Computed values

Crystal & Symmetry & Theory & Result & expt. \\
\hline
LaCuS2 & P3m1 & PBEsol & calculated direct band gap 1.83 eV & - \\
NaAgO2 & C2/m, no. 12 & HSE06 & calculated direct band gap 2.78 eV; density ρ 5.13 g/cm^3; decomposition energy (negative if stable) 54 meV per atom & - \\
LuBr3 & R-3, no. 148 & optB86b-vdW & calculated direct band gap 4.15 eV & - \\
Ag2Hg5Al4Se12 & P21 & HSE06 & calculated direct band gap 1.41 eV & - \\
YSeF & Pmmn, no. 59 & HSE06 & calculated direct band gap 3.53 eV & - \\
SrNb2O6 & P2_1/c, no. 14 & HSE06 & calculated direct band gap 4.53 eV & band gap 4.18 eV (powder, UV-vis diffuse reflectance absorption edge) \\
CaZr(BO3)2 & R-3c & HSE06 & calculated direct band gap 6.33 eV & - \\
alpha-ZrNI & Pmmn & HSE06 & calculated direct band gap 2.19 eV & - \\
V2O5 & C2/m & HSE06 & calculated direct band gap 3.97 eV & V2O5 (Pmmn): smallest direct gap 2.3 eV (powder, diffuse reflectance) \\
CaMg2Ga2N4 & Cm, no. 8 & HSE06 & calculated direct band gap 2.87 eV & - \\
Ca(OH)2 & R-3m, no. 166 & HSE06 & calculated direct band gap 5.90 eV & - \\
BaTeF6 & Fdd2, no. 43 & HSE06 & calculated direct band gap 7.15 eV; calculated fundamental gap including spin–orbit effects 6.92 eV & - \\